DFT results

[DFT-PBEsol] Cs4Cu3Ag (Pmm2), +1% biaxial strain in the (001) plane: energy relative to the unstrained cell = 0.483 meV/atom, mean in-plane stress, positive in tension = 0.202 GPa
[DFT-HSE06] orthorhombic TiCuAl (Imma, #74): lowest optical phonon at the zone centre (negative if imaginary) = 118.7 cm⁻¹
[DFT (LDA)] L10 NiFe (P4/mmm), +3.6% shear strain between [001] and [100]: density of states within about 0.2 eV of the Fermi level = 0.751 states/eV per atom, mean Fermi velocity = 3.872 10⁵ m/s, spin polarisation near the Fermi level = -4.09 %, largest spin moment on one atom = 2.305 μB, energy relative to the unstrained cell = 6.787 meV/atom, shear stress = 5.833 GPa; vs experimental value: unstrained NiFe (alloy, Fm-3m): ordered moment 2.6 μB (for Fe, neutron diffuse scattering)
[HISS] cubic Nb3Ni (Pm-3n, #223) (remark: without LO-TO splitting): highest zone-center phonon = 332 cm⁻¹
[MS-B86bl] Ta3Nb4 (I4/mmm), -2.4% biaxial strain in the (001) plane: volume = 17.4 Å³ per atom
[DFT-r2SCAN] rhombohedral Zr2Ir3Ga2 (R-3m, #166): lowest optical phonon at the zone centre (negative if imaginary) = 60.82 cm⁻¹
[DFT-r2SCAN] SnGe3 (P-4m2), +1% biaxial strain in the (001) plane: density of states within about 0.2 eV of the Fermi level = 0.039 states/eV per atom, energy relative to the unstrained cell = 1.533 meV/atom, mean in-plane stress, positive in tension = 1.055 GPa
[PET-OMAD-S (machine-learned potential)] orthorhombic Rb2AuCl (Cmcm, #63), -1.2% [010] uniaxial strain: volume = 35.3 Å³ per atom